First-principles data

Q: What does HISS give for HfZrMoCu intermetallic (P4mm, tetragonal)?
A: The computed band gap is 0.00 eV.

Task: estimate the HSEsol result for Ta2Nb3HfC6 (tantalum niobium hafnium carbide) (P3m1, trigonal).
Answer: computed band gap 0.00 eV

Q: What does HSE03 give for Hf2TiGeO8 (Cmm2, orthorhombic)?
A: The computed band gap is 3.50 eV.

Task: estimate the PBEsol result for NaZnBN2 (I-4m2, tetragonal).
Answer: computed band gap 1.40 eV

Task: estimate the HSE06 result for In5AlAs2Sb4 (P3m1, trigonal) (lattice parameters set to Ga5AlAs2Sb4 values).
Answer: computed band gap 0.68 eV

Q: What does GW (G0W0 from r2SCAN) give for CaB2GeO6 (R-3, rhombohedral)?
A: The computed band gap is 7.68 eV.

Q: What does HSE06 give for pyrochlore Lu2V2O7 (-2.4% [110] uniaxial strain) (remark: doubtful)?
A: The computed band gap is 2.01 eV.

Task: estimate the HSE06 result for ordered Sn0.5Ge0.5P0.25As0.75 (C2, monoclinic).
Answer: computed band gap 0.00 eV

Task: estimate the r2SCANh result for PdP2O6 (Pmna, orthorhombic) (+3% [100] uniaxial strain).
Answer: computed band gap 3.20 eV

Task: estimate the rSCAN result for zinc-blende BP (F-43m, cubic) (applied [001]–[110] shear of +4.5%).
Answer: computed band gap 1.13 eV
When unstrained BP (F-43m) is measured, the band gap is 2.0 eV (300 K).

Task: estimate the r2SCAN-L result for Lu2C (lutetium carbide) (P-3m1, trigonal).
Answer: computed band gap 0.00 eV

Q: What does r2SCAN give for Ba2RhCu2 intermetallic (R-3m, rhombohedral)?
A: The computed band gap is 0.00 eV.

Task: estimate the LDA (VWN) result for Ni5Al3 intermetallic (Cmmm, orthorhombic) (-1% (100) biaxial strain).
Answer: computed band gap 0.00 eV

Q: What does r2SCANh give for InS (indium sulfide) (Pnnm, orthorhombic) ((100) plane strained biaxially by -3.6%, remaining dimensions unchanged) (remark: doubtful: the result may owe much to the strain of another method's geometry)?
A: The computed band gap is 2.42 eV.
As measured, unstrained InS (orthorhombic, Pnnm) has a band gap of 2.07 eV (4.2 K).

Task: estimate the HISS result for MgAu3B (Amm2).
Answer: computed band gap 0.00 eV

Q: What does HSE06 give for LiCaIrH6 (lithium calcium iridium hydride) (F-43m, cubic)?
A: The computed band gap is 4.82 eV.

Q: What does HSE06 give for CoPtSi2 (Pmc21)?
A: The computed band gap is 0.00 eV.

Q: What does HSE06 give for CsLiSeO4 (F-43m, cubic)?
A: The computed band gap is 6.14 eV.

Q: What does DSH give for RbKAuAs (P21/m) (-0.75% biaxial strain in the (010) plane)?
A: The computed band gap is 2.04 eV.

Q: What does r2SCAN+D3(BJ) give for GaAlN2 (Pmn21) (-4.5% biaxial strain in the (001) plane)?
A: The computed band gap is 3.53 eV.

Q: What does optB86b-vdW give for ZnMoN2 (zinc molybdenum nitride) (P63mc, hexagonal)?
A: The computed band gap is 0.00 eV.

Q: What does HSE06 give for wurtzite AlSb?
A: The computed band gap is 1.62 eV.
Measurements on AlSb (phase not stated) find a band gap of 1.6 eV (indirect, approximate absorption edge, optical absorption).

Task: estimate the BLYP result for HfTa2NbC4 (hafnium tantalum niobium carbide) (P4/mmm, tetragonal).
Answer: computed band gap 0.00 eV

Task: estimate the LDA result for orthorhombic LaGaO3 (+1.5% (001) biaxial strain).
Answer: computed band gap 3.41 eV
Experimentally, unstrained LaGaO3 (orthorhombic perovskite, Pnma) has a band gap of 4.4 eV.